Simulation summary

According to MS2, tetragonal AlSc₄AgSe₈ in #111 has a calculated band gap of 1.88 eV.
At the DFT-HSE06 level, tetragonal Co₂Nb₂SiGe in #115 (+2.4% uniaxial strain along [001], other dimensions held) shows a mean NN distance of 2.439 Å, a minimum distance from Co to its nearest neighbors of 2.428 Å and a longest Co–neighbour distance in the first coordination sphere of 2.461 Å.
At the PET-MAD-S 1.6 (machine-learned potential) level, cubic HgK₂F₆ in #225 shows a bulk modulus of 24 GPa.
At the DFT-PBEsol level, rhombohedral Fe₆Si in #166 (at 7.5 GPa) shows an average DOS within approximately ±0.2 eV of the Fermi level of 0.869 states/eV per atom, a spin polarization P close to the Fermi level of 45.96 %, a maximum site-projected spin moment of 2.226 μ_B, a MAE (positive for easy axis) of 0.035 meV/atom, a Ku of 0.538 MJ/m³ and an orbital magnetic moment of the most magnetic element of 0.035 μ_B.
At the DFT-r2SCAN level, tetragonal BaSb₄O₆ in #123 (on the lattice of BaV4O6) shows a C33 of 597.7 GPa, a C44 of 63.01 GPa, a νH of 0.392, an isotropic aggregate VP of 7.728 km s⁻¹, a shear sound speed (polycrystalline) of 3.259 km s⁻¹ and a ΘD (elastic) of 494.2 K.
At the DFT (LDA) level, monoclinic MoNb₂Te₆ in #12 (remark: doubtful) shows an average DOS within approximately ±0.2 eV of the Fermi level of 0.355 states/eV per atom.
At the vdW-DF3-opt2 level, tetragonal RuSc₂Mg in #123 shows an average DOS within approximately ±0.2 eV of the Fermi level of 0.564 states/eV per atom, an avg. Fermi velocity vF of 3.248 10⁵ m/s, a G_VRH of 37.11 GPa, a modulus of elasticity (Hill average) of 94.70 GPa, a C11 of 176.6 GPa and a C12 of 37.78 GPa.
According to DFT-PBEsol, Cu2HgSiSeS2Te in Cm has a ΘD (elastic) of 242.6 K.
According to DFT-r2SCAN, Ta3Nb7 in C2/m has an average DOS within approximately ±0.2 eV of the Fermi level of 1.361 states/eV per atom.
According to DFT (LDA), tetragonal SnSe in #139 has an average DOS within approximately ±0.2 eV of the Fermi level of 0.195 states/eV per atom and an avg. Fermi velocity vF of 5.035 10⁵ m/s.
According to DFT-HSE06, monoclinic PbSnPd₆Mg₄ in #12 has an average DOS within approximately ±0.4 eV of the Fermi level of 0.294 states/eV per atom.
According to DFT-PBEsol, β-MoMgO₄ (+1.5% uniaxial strain along [100]) has an average volume per atom of 13.4 Å³/atom. In the lab, unstrained MoMgO4 (C2/m) shows a volume of 13.23 Å³/atom (293 K, diffraction).
At the DFT-PBEsol level, orthorhombic Ni₄Co₅WMo₂ in #25 shows an average volume per atom of 11.3 Å³/atom.
At the HSE06+D3 level, orthorhombic CI₂Se₄ in #33 shows an average volume per atom of 31.9 Å³/atom.
At the PBEsol+DMFT level, orthorhombic NiZrGe in #62 shows a highest long-lived on-site d-electron moment in the paramagnetic (PM) phase of 0.058 μ_B, a largest instantaneous d-shell moment m_inst of 1.014 μ_B and an effective mass enhancement of 1.172.
At the DFT-r2SCAN level, tetragonal CuFe₂Cr in #139 (remark: doubtful) shows an average DOS within approximately ±0.2 eV of the Fermi level of 0.617 states/eV per atom, an avg. Fermi velocity vF of 3.242 10⁵ m/s, a spin polarization P close to the Fermi level of -52.54 %, a G_VRH of 79.69 GPa, a modulus of elasticity (Hill average) of 200.0 GPa and a C11 of 206.0 GPa.
According to DFT-PBEsol, tetragonal InCo₂MnN in #123 has a lattice constant a of 3.826 Å and a calculated density of 9.162 g/cm3.
According to DSH, rhombohedral AlBiO₃ (+1.2% uniaxial strain along [11-20]) has a calculated smallest valence-to-conduction band gap at the same k-point of 4.886 eV.
According to DFT-PBEsol, monoclinic ordered In₀.₂Ga₀.₈N in #8 (at 3 GPa) has a calculated smallest valence-to-conduction band gap at the same k-point of 1.098 eV. When In0.2Ga0.8N (alloy, P63mc) is measured, the band gap is 2.4 eV (film, 298 K, n-type, corrected for Fermi energy using interpolated electron mass, resonant Raman scattering).
According to DFT-r2SCAN, TiSiC2 in Pmm2 has a ΔHf of 0.27 eV per atom.
At the DFT-HSE06 level, Co5CuAg6 in Cmmm shows a calculated band gap of 0.00 eV.
According to DFT-r2SCAN, orthorhombic Zn₃STe₂ in #21 (-0.75% biaxial strain in the (001) plane) has a calculated band gap of 0.79 eV.
According to HSE06+BSE, triclinic C₄H₁₀N₄Se₂ in #2 (at 4 GPa) has an Eb (lowest direct exciton) of 1.111 eV and a 589 nm refractive index with excitonic contributions included of 2.160.
According to rMS-RPBEl, orthorhombic NiSi₂P₃ in #44 (+3% uniaxial strain along [001], other dimensions held) has an average DOS within approximately ±0.2 eV of the Fermi level of 0.206 states/eV per atom.